Relaxed structures from a DFT study of interstitial Ti in GeSe (Pnma)

They can include metastable forms and reference structures, such as a clean host or a free molecule. Learned potentials proposed many of the starting structures, and made any amorphous part.

A periodic cell (Ge24Se24Ti, net moment 2 μB), relaxed in DD-RSH-CAM:
49
Lattice="0 -3.7969 -9.0978 0 -11.3908 0 -10.9665 0 -4.5489" pbc="T T T"
Ge -9.675 -14.123 -12.97
Ge -9.635 -10.438 -13.012
Se -9.24 -8.402 -11.42
Se -9.198 -4.642 -11.375
Se -9.161 -12.245 -11.307
Ti -6.737 -11.209 -11.325
Ge -6.744 -4.639 -10.687
Ge -6.824 -8.182 -10.508
Ge -1.422 -12.324 -9.506
Ge -1.377 -8.52 -9.541
Ge -1.38 -4.819 -9.502
Se -3.907 -12.369 -9.07
Se -3.873 -4.784 -9.089
Se -7.193 -10.22 -8.981
Se -3.864 -8.558 -9.039
Se -7.145 -2.881 -8.801
Se -7.305 -6.567 -8.671
Ge -9.669 -10.361 -8.558
Ge -9.631 -2.85 -8.509
Ge -9.81 -6.607 -8.369
Ge -4.178 -10.476 -7.357
Ge -4.184 -6.679 -7.351
Ge -4.218 -2.905 -7.417
Se -9.38 -12.262 -6.891
Se -1.612 -10.461 -6.869
Se -1.637 -6.56 -6.889
Se -9.538 -8.534 -6.751
Se -1.665 -2.862 -6.813
Se -9.529 -4.674 -6.705
Ge -7.006 -8.318 -6.567
Ge -6.975 -4.514 -6.511
Ge -6.888 -12.278 -6.399
Ge -0.951 -8.485 -5.326
Ge -1.156 -12.343 -5.182
Ge -1.256 -4.723 -5.118
Se -7.264 -10.309 -4.784
Se -3.467 -8.508 -4.657
Se -7.21 -6.578 -4.665
Se -7.13 -2.717 -4.672
Se -3.646 -12.419 -4.601
Se -3.751 -4.767 -4.508
Ge -9.564 -2.714 -4.014
Ge -3.807 -10.443 -3.164
Ge -4.079 -6.721 -2.974
Ge -4.149 -2.87 -2.805
Ge -6.212 -9.956 -2.578
Se -1.676 -2.856 -2.156
Se -1.623 -10.464 -2.127
Se -1.739 -6.649 -2.118
